Computed values

At the r²SCAN+U level, MnF [R-3m] shows a highest magnetic moment on any atom of 4.10 μB, a saturation magnetic polarisation Js of 0.00 T and a lowest energy among non-FM spin configurations, referenced to FM of -203 meV per magnetic atom.
According to r²SCAN+D3, Se [Pm-3m] has a mass density of 5.98 g/cc, a decomposition energy ΔEd (compound minus competing phases) of 220 meV per atom and an electronic DOS g(EF) of 0.48 per eV per atom. Measurements on Se (gray (metallic), hexagonal, P3121) find a density of 4.81 g/cm³ (293 K).
According to DFT-r2SCAN, CuAu3S2 [P-1] has an ion-clamped dielectric constant (r²SCAN) of 8.04.
At the r²SCAN+rVV10 level, Ra3AsBr3 [Pm-3m] shows a mass density of 5.30 g/cc, a decomposition energy ΔEd (compound minus competing phases) of 69 meV per atom and a cohesive energy Ec of 3.80 eV/atom.
According to DFT-PBEsol, Li2CrO4 [Fd-3m] has a mean atomic volume of 9.7 Å3/atom. Measurements on Li2CrO4 (R-3) find a volume of 12.68 Å³/atom (diffraction).
According to DFT-r2SCAN, CaTi3O5 [Cmcm] has a mass density of 4.57 g/cc, a decomposition energy ΔEd (compound minus competing phases) of 91 meV per atom, a cohesive energy Ec of 6.44 eV/atom and an electronic DOS g(EF) of 0.13 per eV per atom.
According to DFT-r2SCAN, TlCdZrF7 [Cmcm] has a magnetic moment of 0.00 μB/atom.
According to DFT-r2SCAN, WOsB [Ima2] has a mass density of 18.21 g/cc, a decomposition energy ΔEd (compound minus competing phases) of 100 meV per atom, a cohesive energy Ec of 7.58 eV/atom and an electronic DOS g(EF) of 0.33 per eV per atom.